Crystal, Symmetry, System, Method, Remark, Result, observed
WMoGe2Si2, Amm2, "Hf substituting for W, 25% Hf", r2SCAN meta-GGA, -, density of electronic states g(E) within roughly 0.4 eV on either side of the Fermi level 0.217 states/eV per atom, -
Rb2BrI, P4/mmm, "neutral H interstitial, 32-atom cell", DFT (PBEsol), -, maximum displacement of a host atom from its unrelaxed position 0.082 angstrom, -
cubic Co (001), Fm-3m, slab thickness = 15.6 Å, PW91, -, density of electronic states g(E) within roughly 0.2 eV on either side of the Fermi level 1.121 states/eV per atom; spin polarization near the Fermi level -74.77 %; largest atomic spin magnetic moment 1.843 μB, -
Sc2SeTe2, R3m, -, PBE+D3(BJ), -, average volume per atom 26.9 Å^3/atom, -
trigonal InGaNSb (11-20), P3m1, slab thickness = 3.9 Å, DFT (PBEsol), -, ionization potential 4.97 eV, -
rhombohedral ordered ZnSe0.2Te0.8, R3m, "Au_Zn defect (site 1 of 5), 1 in every 20 substituted", MACE-MPA-0+D3(BJ) (machine-learned potential), -, energy of substitution 1.20 eV, -
α-GeSe, -, "two-dimensional crystal, 2 monolayers", DFT-LDA, -, ionization potential 4.96 eV, "GeSe (orthorhombic (GeS-type, Pnma)): ionisation energy 5.47 eV (photoemission)"
layered hexagonal AlN (11-20), -, slab thickness = 16.5 Å, HSE06@PBE, -, computed VBM–CBM gap 3.19 eV, "bulk AlN (2H, P63mc): band gap 6.2 eV (direct)"
hexagonal WVS2Te2, P-6m2, "Cr_V defect, 1 in every 4 substituted", MACE-MPA-0 (machine-learned potential), doubtful: it includes the strain energy of another functional's geometry, energy of substitution 0.78 eV, -
beta-CoAl, -, "neutral v_Al defect, periodic cell with 32 atoms", DFT (PBE), -, average outward relaxation of the first-neighbor shell around the defect -0.008 angstrom; maximum displacement of a host atom from its unrelaxed position 0.039 angstrom, -
rhombohedral InGaO3 (0001), R-3, slab thickness = 18.8 Å, DFT (PBEsol), -, ionization potential 6.23 eV, -
Ba2SnO4, -, "thin film exposing the (001) face, ~13 Å thick, outermost Ba replaced by Pb", HSE06@PBE, -, computed VBM–CBM gap 3.67 eV, -
HfTi5Cr2N8, I4/mmm, -, PET-OMat-S (machine-learned potential), not the ground state, polycrystalline transverse sound velocity 4.476 km s⁻¹; Debye temperature from elastic constants 693.6 K, -
SnGeO4, P21/c, "(010) surface, 7.4 Å film", HSE06@PBE, -, computed smallest valence-to-conduction band gap at the same k-point 2.579 eV, -
RbNa2BO3, Pmmn, -, DFT (PBE), -, average electronic part of the relative permittivity 2.602; directionally averaged long-wavelength refractive index 1.613, -
orthorhombic YScIn2N4, Pmm2, -, DFT-LDA, -, formation energy -1.07 eV/atom, -
monoclinic Ti3CN2, P2_1/m, -, rev-vdW-DF2, -, density of electronic states g(E) within roughly 0.4 eV on either side of the Fermi level 0.341 states/eV per atom, -
ordered W0.5Mo0.5Te2, -, two-dimensional crystal, WC, -, density of electronic states g(E) within roughly 0.4 eV on either side of the Fermi level 0.251 states/eV per atom, -
tetragonal Na2CdSnTe4 (100), I-42m, slab thickness = 4.1 Å, DFT (PBEsol), -, γ_surf 0.19 J/m^2, -
orthorhombic YTiO3 (100), -, slab thickness = 11.4 Å, DFT (PBE), -, density of electronic states g(E) within roughly 0.2 eV on either side of the Fermi level 0.274 states/eV per atom; spin polarization near the Fermi level 92.72 %; largest atomic spin magnetic moment 0.577 μB, -
monoclinic HfS3, P2_1/m, "two-dimensional crystal, 2 monolayers", DFT-LDA, -, EA 5.15 eV, -
rhombohedral ordered Ga0.6Al0.4P0.2As0.8, R3m, -, DFT (PBEsol), -, elastic stiffness constant C13 36.41 GPa; elastic stiffness constant C33 147.9 GPa; elastic stiffness constant C44 37.84 GPa; Poisson's ratio (Hill) 0.255; Vickers hardness (empirical model) 6.512 GPa, -
fcc Au, -, -, DFT (PBEsol), -, density of electronic states g(E) within roughly 0.2 eV on either side of the Fermi level 0.285 states/eV per atom; average Fermi velocity 13.38 10⁵ m/s, -
ZnS, Cm, "neutral S vacancy (site 4 of 7), 42-atom cell", HSE06@PBE, -, computed widest band gap in the vicinity of the Fermi level 2.847 eV; computed HOMO-LUMO energy gap ΔE_HL 2.847 eV, undoped ZnS (phase not stated): band gap 3.67 eV (direct)